Computed values

At the r²SCAN level, monoclinic Zn16GeSi16Sb31 (11-1) (space group C2) shows a surface energy of 0.64 J/m^2. At the r²SCAN level, tetragonal Sr2FeO4 (space group I4/mmm) (remark: the magnetic order is undecided) shows a maximum on-site magnetic moment of 3.14 μB, a μ0M of 0.49 T, an absolute DOS spin polarization at EF of 35 % and an energy of the lowest non-ferromagnetic order relative to the ferromagnetic state of 1 meV per magnetic atom. In the lab, it shows an ordered moment of 2.65 μB (for Fe, 1.8 K, neutron powder diffraction). According to r²SCANh, WFe15P64 (space group P1) has a calculated band gap Eg of 1.02 eV. According to r²SCAN, Zr2InN MAX phase (0001) has a r2SCAN-calculated energy of nondissociative adsorption of N2 of -2.80 eV. According to r²SCAN, orthorhombic Ta3Fe3AlSi5 (space group Immm) has a calculated band gap Eg of 0.00 eV. At the HSE level, KCuTe (space group P4/nmm) shows a calculated band gap Eg of 1.81 eV. At the HSE level, triclinic La12Ga20O47Te (space group P1) shows a volume of 13.1 A^3/atom. At the HSE level, tetragonal SrCa2Ti2O7 (space group I4/mmm) shows an E_form of -3.21 eV per atom.